Compound	Symmetry	System	lab value	Theory	Remark	Result
CsClF6	R-3	+0.8% biaxial strain in the (0001) plane	-	r2SCAN+D3(BJ)-ATM	-	ε(0) 8.4
scheelite LuNbO4	I4_1/a	-	-	HSE06	-	mass per unit volume 7.662 g/cm^3; mean NN distance 1.936 Å; a 5.145 Å; lattice constant c 10.87 Å; mean Lu-site bond distance (CN = 8) 2.327 Å
8H-SiC	P6_3mc	+3% uniaxial strain along [1-100], other dimensions held	unstrained SiC (6H, P63mc): static permittivity 9.66 (300 K)	r2SCAN	-	ε(0) 10.1
TaZr2	P6/mmm	-	-	SOGGA	-	E_f 0.15 eV atom⁻¹
MgGeO3	P2_1/m	-	MgGeO3 (R-3): highest zone-centre phonon 719 cm⁻¹ (powder, 293 K, Raman spectroscopy)	SevenNet-0+D3(BJ) (machine-learned potential)	without LO-TO splitting	maximum zone-center phonon frequency (no LO-TO splitting) 845 cm^-1
AgAlSe2O8	C2/m	-	-	r2SCAN	doubtful	directionally averaged hole effective mass (harmonic mean) 5.350 mₑ
Sc2SbTe	P-6m2	-	-	r2SCAN	-	DOS within ~0.2 eV of EF 0.458 states/eV per atom; avg. Fermi velocity vF 4.498 10⁵ m/s; direction-averaged ωp 3.224 eV; in-plane Drude plasma frequency 2.952 eV; Drude plasma frequency for light polarized along c 3.708 eV; bulk resistivity × MFP, directional mean 22.41 10⁻¹⁶ Ω m²
Sn2Ge3S2Te3	Cm	-0.5% uniaxial strain along [100]	-	HSE06	-	mean lateral strain ε_lat 0.087 %
Al3N2P	P3m1	-	-	BEEF-vdW	-	lowest zone-center optical phonon frequency (negative if imaginary) 123.0 cm^-1
W2IrNi	Pmmm	-	-	PET-OMat-S (machine-learned potential)	-	lowest zone-center optical phonon frequency (negative if imaginary) 86.62 cm^-1
bulk Janus 3R-MoSSe	-	+0.75% biaxial strain in the (0001) plane	MoSSe (Janus 1H monolayer, P3m1): optical gap 1.75 eV (monolayer, 77 K, photoluminescence)	evGW0@PBEsol	doubtful: the step to a band edge, which was taken from another method's bands, may not hold here	theoretical band gap Eg 1.22 eV
Ta5Ru	Cmmm	+4.5% uniaxial strain along [100]	-	PBEsol	-	lowest zone-center optical phonon frequency (negative if imaginary) 102.9 cm^-1
K2O	Pnma	-	-	M11-L	-	me* 0.44 mₑ
Nb2V3Fe	R-3m	+1.5% biaxial strain in the (0001) plane	-	HSE06	-	E_strain 5.645 meV per atom; mean in-plane stress (negative in compression) 4.249 GPa
Ga2NP	P3m1	on the lattice of Ga2NAs	-	r2SCAN	-	lowest zone-center optical phonon frequency (negative if imaginary) 74.67 cm^-1
Ta3NbW2Zn2	I4mm	-	-	PBEsol	-	longitudinal acoustic velocity (polycrystalline average) 4.791 km s⁻¹; transverse elastic wave velocity in the polycrystal 2.558 km s⁻¹; elastic Debye temperature θD 336.9 K
MgNbCo2	P4/mmm	-	-	PET-OMat-S (machine-learned potential)	without LO-TO splitting	maximum zone-center phonon frequency (no LO-TO splitting) 299 cm^-1
Fr2RbH3	I4/mmm	-3% biaxial strain in the (100) plane	-	r2SCAN	-	cell volume per atom 30.8 Å^3/atom
Rb2PdF2Cl2	Pmm2	-	-	GW (G₀W₀@PBEsol)	-	theoretical band gap Eg 4.16 eV
NiCoS2	P-4m2	+1% uniaxial strain along [100]	-	PBEsol+DMFT	-	highest long-lived on-site d-electron moment in the paramagnetic (PM) phase 0.517 Bohr magnetons; largest instantaneous d-electron local moment 1.616 Bohr magnetons; effective mass enhancement 1.530
TaS2	R-3m	-	-	LDA	-	DOS within ~0.2 eV of EF 0.478 states/eV per atom; avg. Fermi velocity vF 5.418 10⁵ m/s
TiMo2	Cmmm	-	-	PET-OMAD-S (machine-learned potential)	without LO-TO splitting	maximum zone-center phonon frequency (no LO-TO splitting) 283 cm^-1
Co2GaGe	Fm-3m	+4.5% biaxial strain in the (001) plane, other dimensions held	-	HSEsol	-	theoretical band gap Eg 0.00 eV
Ta2V	P4/nmm	-	-	r2SCAN	-	lowest zone-center optical phonon frequency (negative if imaginary) 53.44 cm^-1
AgAu3Al4	I4mm	-	-	r2SCAN	-	cell volume per atom 16.6 Å^3/atom
Pt2Mo-type VNi2	Immm	-	-	r2SCAN	without LO-TO splitting	maximum zone-center phonon frequency (no LO-TO splitting) 280 cm^-1
MnGeN2	P6_3/mmc	-	-	r2SCAN	-	bulk modulus B 193 GPa
SrLi2Al3	P6/mmm	-	-	LDA	-	DOS within ~0.2 eV of EF 0.404 states/eV per atom
CuNiH3	Pm-3m	on the lattice of LiNiH3	-	PBEsol	-	theoretical band gap Eg 0.00 eV
stannite Cu2CdSiTe4	I-42m	+1.5% biaxial strain in the (001) plane	-	r2SCAN	-	E_strain 2.485 meV per atom; mean in-plane stress (negative in compression) 0.931 GPa
Ti3MoSi2	P-3m1	-	-	HSE06	doubtful: it includes the strain energy of another functional's geometry	E_f -0.62 eV atom⁻¹
MgYPdAu	F-43m	-	-	SevenNet-l3i5 (machine-learned potential)	-	E_f -0.79 eV atom⁻¹